{"compound": "Tl2InBr4Cl", "space_group": "I4mm", "method": "r²SCAN", "calculated band gap [eV]": 3.24}
{"compound": "SrCa5Pt3Li3", "space_group": "Cm", "system": "at 0.5 GPa", "method": "r²SCAN", "remark": "doubtful: the average over energy may be far from the value at the Fermi level itself, and can even change the other way", "near-Fermi-level density of states (DOS, window half-width ≈ 0.4 eV) [states/eV per atom]": 0.517}
{"compound": "La4CSeS", "space_group": "Imma", "method": "r²SCAN", "near-Fermi-level density of states (DOS, window half-width ≈ 0.4 eV) [states/eV per atom]": 0.649}
{"compound": "Ta2Co2AlAs", "space_group": "I-42d", "method": "vdW-DF2", "calculated band gap [eV]": 0.85}
{"compound": "Sc2Ti3N4", "space_group": "P-3m1", "method": "PBEsol", "formation energy [eV per atom]": -1.84}
{"compound": "Hf4MnFe3", "space_group": "P4/mmm", "system": "at 8 GPa", "method": "r²SCAN", "near-Fermi-level density of states (DOS, window half-width ≈ 0.2 eV) [states/eV per atom]": 0.392, "spin polarisation near the Fermi level [%]": -42.27, "largest local magnetic moment (spin contribution) [μB]": 0.520}
{"compound": "Na2ZnSiTe4", "space_group": "I-4", "system": "at 2 GPa", "method": "TASK", "orientationally averaged effective hole mass (harmonic average) [m₀]": 0.484}
{"compound": "CS2", "space_group": "P42/mnm", "system": "at 3 GPa", "method": "HSE12+SOC", "calculated band gap [eV]": 3.15}
{"compound": "VOBr3", "space_group": "Aem2", "method": "rev-vdW-DF2", "remark": "doubtful", "effective mass of electrons [m₀]": 3.03}
{"compound": "dry ice (carbon dioxide)", "system": "at 6 GPa", "measured": "CO2 (Pa-3) at ambient pressure: volume 14.82 Å³/atom (150 K, diffraction)", "method": "r2SCAN+D3(BJ)", "mean atomic volume [Å3/atom]": 10.9}
{"compound": "VCo3", "space_group": "I4/mmm", "method": "LDA", "magnetization M [Bohr magnetons per atom]": 0.46}
{"compound": "LuNbCo4", "space_group": "F-43m", "method": "PBEsol", "mean atomic volume [Å3/atom]": 12.9}